DFT results

| crystal | symmetry | theory | average volume per atom [A^3/atom] | measured |
|---|---|---|---|---|
| AlB2-type MnB2 | No. 191 | r²SCAN | 7.9 | volume 7.92 Å³/atom (diffraction) |
| Ge2As2S6ClF | P3 | HSE06+D3 | 24.2 | - |
| lanthanum ruthenium vanadium oxide (La2RuVO6) | No. 14 | r²SCAN | 12.2 | - |
| Be2GeTe4 | No. 121 | r2SCAN+rVV10 | 26.6 | - |
| Al2PBr3 | No. 122 | r²SCAN | 27.9 | - |
| wurtzite GaAs | P63mc | SCAN | 22.7 | GaAs (F-43m): volume 22.59 Å³/atom (diffraction) |
| CaLaIrSn intermetallic | No. 62 | r²SCAN | 28.3 | - |
| LiCu2NbS4 | P31 | r²SCAN | 22.2 | - |
| IrWO6 | P21/c | r²SCAN | 12.8 | - |
| calcium gallium telluride (CaGa2Te4) | No. 66 | r2SCAN+rVV10 | 31.1 | - |
| Zr2AsTe2 | No. 166 | r²SCAN | 27.1 | - |
| cadmium beryllium oxide (Cd2BeO3) | No. 63 | r²SCAN | 12.5 | - |
| Hf3BN | No. 11 | r²SCAN | 14.4 | - |
| scandium indium nitride (Sc6In2N5) | No. 194 | r2SCAN+rVV10 | 14.1 | - |
| VP2O7 | No. 19 | r²SCAN | 13.0 | VP2O7 (P21): volume 12.38 Å³/atom (diffraction) |
| cobalt zinc boride (Co2Zn2B) | No. 12 | LDA | 10.2 | - |
| CdZn4S5 | P3m1 | r2SCAN+rVV10 | 20.4 | - |
| In6As2Se5S | No. 1 | r2SCAN+rVV10 | 29.0 | - |
| Cd3AsI2Br | Pm | r2SCAN+rVV10 | 35.8 | - |
| Tl2OsO5 | P21/c | r²SCAN | 17.9 | - |
| manganese silicide (Mn2Si) | No. 194 | r²SCAN | 12.6 | - |
| NbB3 | C2/c | r²SCAN | 8.7 | - |
| bixbyite V2O3 | - | r²SCAN | 10.2 | V2O3 (R-3c): volume 9.88 Å³/atom (diffraction) |
| NiPd2Te3Se3 | P31m | r2SCAN+rVV10 | 21.4 | - |
| Gd3Cu5 intermetallic | No. 63 | r²SCAN | 19.4 | - |
| titanium niobium carbide (TiNb2C2) | No. 166 | r²SCAN | 12.5 | - |
| Al5BeMgAg5Te12 | No. 1 | HSEsol | 29.3 | - |
| Th6Pr4H6Se15 | No. 174 | r²SCAN | 22.3 | - |
| Ca3SrN2F2 | No. 13 | HSE06 | 16.6 | - |
| Mo3NaSi6N12 | No. 189 | r2SCAN+rVV10 | 11.1 | - |
| Ba3Ge2N2 | P21/m | r2SCAN+rVV10 | 25.6 | volume 25.83 Å³/atom (diffraction) |
| TaMoB2 | Amm2 | r²SCAN | 10.8 | - |